[SCAN] lithium hexafluorotitanate (Li₂TiF₆) (No. 225) (remark: doubtful): CBM effective mass = 6.46 m_0
[PET-OMAD-S (machine-learned potential)] Al₂B₃N₄Sb (No. 44): lowest optical-branch frequency at the BZ center (negative for an imaginary mode) = 56.64 cm⁻¹
[vdW-DF3-opt2] SrInGeH (No. 156): enthalpy of formation = -0.44 eV atom⁻¹
[DFT-PBEsol] ordered AgAlS₀.₅Te₁.₅ (No. 5): hole conductivity effective mass (directional harmonic mean) = 0.270 m_0, G_H = 18.02 GPa, isotropic Young's modulus in the Voigt–Reuss–Hill (VRH) scheme = 48.60 GPa, ν (Hill average) = 0.349, polycrystalline P-wave velocity = 3.859 km s⁻¹, transverse wave speed c_T in a polycrystalline solid = 1.859 km s⁻¹
[DFT-r2SCAN] AuSnSb₂ (No. 65): K_0 = 70 GPa
[DFT-r2SCAN] RbLaSTe (No. 160): lowest optical-branch frequency at the BZ center (negative for an imaginary mode) = 67.34 cm⁻¹, κ_l,avg (300 K) = 2.019 W/mK, in-plane (⊥ c) lattice thermal conductivity at 300 K = 2.435 W/mK, c-axis lattice thermal conductivity at 300 K = 1.186 W/mK, Tr(κ_L)/3 at 300 K with zero isotopic mass variance = 2.038 W/mK
[PET-MAD-S 1.6 (machine-learned potential)] TaAl (No. 63): lowest optical-branch frequency at the BZ center (negative for an imaginary mode) = 82.15 cm⁻¹
[DFT-HSE06] Pt3Te2 (R32): theoretical band-gap energy = 0.00 eV
[DFT-r2SCAN] ordered In₀.₅Ga₀.₅BN₂ (No. 38), +1.2% axial strain in the [010] direction: energy relative to the unstrained structure = 1.282 meV per atom, uniaxial tensile stress (negative in compression) = 3.611 GPa
[DFT (LDA)] AlB2-type ZrB2 (P6/mmm), -2.4% uniaxial strain along [1-100]: atomic volume = 9.7 Å³/atom; vs experiment: unstrained ZrB2 (P6/mmm): volume 10.18 Å³/atom (diffraction)
[RPA@r2SCAN] WMoPt2 (P4/mmm): enthalpy of formation = -0.24 eV atom⁻¹
[SCAN+rVV10] Cs₂AuCl (No. 63): hole conductivity effective mass (directional harmonic mean) = 0.560 m_0
[DFT-HSE06] ScTiZr₆Cu₄ (No. 107), biaxial ε_∥ = +1.2%, (001) plane: atomic volume = 19.1 Å³/atom
[DFT-HSE06] barium nickel trioxide (BaNiO₃) (No. 186): theoretical band-gap energy = 3.24 eV
[PET-OMAD-S (machine-learned potential)] InGaTe (P3m1), +1% uniaxial strain along [0001]: energy relative to the unstrained structure = 0.249 meV per atom, uniaxial tensile stress (negative in compression) = 0.247 GPa
[DFT-HSE06] Na₂LiGaI₄ (No. 139): enthalpy of formation = -1.18 eV atom⁻¹
[vdW-DF3-opt2] β-elemental tin: mean density of states in a window of roughly ±0.4 eV centred on E_F = 0.517 states/eV per atom
[DFT-PBEsol] ordered AgIn₀.₅Al₀.₅OSe (No. 1) (remark: doubtful: it relaxed to a cell whose proportions differ from the given one's by over 8%): lowest optical-branch frequency at the BZ center (negative for an imaginary mode) = 40.00 cm⁻¹
[rVV10] MgPbSSe (No. 187): lowest optical-branch frequency at the BZ center (negative for an imaginary mode) = 34.81 cm⁻¹
[DFT-PBEsol] MgGa₂SnN₄ (No. 25) (remark: doubtful): hole conductivity effective mass (directional harmonic mean) = 1.208 m_0
[RPA@r2SCAN] ScHfN2 (P63/mmc): enthalpy of formation = -1.90 eV atom⁻¹
[HSE12] ThCr2Si2-type SrCo₂Si₂ (remark: without LO-TO splitting): maximum zone-center phonon frequency (no LO-TO splitting) = 413 cm⁻¹
[DFT-PBEsol] MgZn₂O₃ (No. 119), biaxial ε_∥ = -1.5%, (110) plane: atomic volume = 11.7 Å³/atom
[DFT-PBEsol] Ba3SrPt4Ni4 (Pmm2): enthalpy of formation = -0.41 eV atom⁻¹
[DFT-HSE06] ordered CuGaSe₀.₅Te₁.₅ (No. 5), biaxial ε_∥ = -1.2%, (001) plane: atomic volume = 25.9 Å³/atom
[DFT-HSE06] RuPdSi2 (Fm-3m): mean density of states in a window of roughly ±0.2 eV centred on E_F = 0.677 states/eV per atom, average v_F = 4.934 10⁵ m/s, c11 = 164.8 GPa, c12 = 250.9 GPa, c44 = 44.48 GPa
[DFT-HSE06] YZrNi₄Al₂ (No. 187): atomic volume = 15.4 Å³/atom
[rMS-RPBEl] InAl₂ (No. 12): theoretical band-gap energy = 0.00 eV
[DFT-PBEsol] Rb₃K₃OSe₂ (No. 42): CBM effective mass = 0.27 m_0
[SevenNet-l3i5 (machine-learned potential)] Ti₃Pt₂PdZn₂Al (No. 38) (remark: without LO-TO splitting): maximum zone-center phonon frequency (no LO-TO splitting) = 306 cm⁻¹
[DFT-PBEsol] TaNb₅AsBi₅ (No. 44): atomic volume = 21.6 Å³/atom
[DFT-PBEsol] HfMnAu₄ (No. 12), shear strain of +4.5% between the [010] and [100] directions: net magnetization = 0.70 μB/atom